First-principles data

formula; symmetry; system; theory; remark; result; experiment
SnInTlMgS₄; I222; -; PET-OMAD-S (machine-learned potential); doubtful: the cell and its end members may not have kept one structure; mixing energy relative to MgTl₂SnS₄ and MgIn₂SnS₄ in the I-42m structure 1.417 meV per atom; -
CuCoBaP₂; I-4m2; -; DFT-HSE06; -; bulk modulus K 74 GPa; -
NbTaHf₂C₄; P2/m; -; DFT-r2SCAN; -; ρ(300 K) 20 μΩ-cm; -
Al2ZrO5; Cmcm; -; DFT-r2SCAN; -; effective mass of electrons 1.45 m_0; -
Ba2SnO4; Fddd; -; rigid-ion Morse (force field); -; V/N 21 Å³/atom; Ba2SnO4 (I4/mmm): volume 16.17 Å³/atom (diffraction)
PbHgZn2S4; R3m; -; DFT-r2SCAN; -; heat of formation -0.6 eV atom⁻¹; -
AlInO₃; R3m; -; DFT-r2SCAN; doubtful; reciprocal of the direction-averaged inverse hole effective mass 1.508 m_0; -
ZnMgO₂; Pmmn; (100) biaxial strain, ε∥ = +1.5%, ε⊥ = 0; DFT-HSE06; -; calculated energy gap 4.0 eV; Mg0.5Zn0.5O (alloy): band gap 4.5 eV (film)
ScZr3N; Pm-3m; -; PET-OMAD-S (machine-learned potential); -; "shear modulus (VRH average) 54.16 GPa; Young's modulus E in the Hill approximation 141.7 GPa; elastic stiffness c11 184.6 GPa; elastic stiffness c12 92.07 GPa; elastic stiffness c44 60.18 GPa; Poisson's ratio (Voigt–Reuss–Hill average) 0.308"; -
FeSi-type ruthenium monosilicide; P2₁3; -1.5% strain applied along the [001] axis; DFT-HSE06; -; "calculated Eg^dir 0.845 eV; strain energy 2.244 meV per atom; axial stress under uniaxial loading (tensile positive) -3.797 GPa"; unstrained RuSi (P213): band gap 0.26 eV (electrical transport)
ZrSc₂Zn₂; I4/mmm; -; DFT-r2SCAN; -; "DOS within ~0.2 eV of EF 0.803 states/eV per atom; intraband plasma frequency ωp (isotropic average) 3.533 eV; unscreened plasma energy in the basal plane 3.907 eV; intraband plasma frequency ωp (E ∥ c) 2.631 eV; product of resistivity and electron mean free path, averaged over directions 15.73 10⁻¹⁶ Ω m²; resistivity–mean free path product in the basal plane 12.81 10⁻¹⁶ Ω m²"; -
Ni₂PtSi₄; R-3m; at 6 GPa; DFT-HSE06; -; V/N 13 Å³/atom; -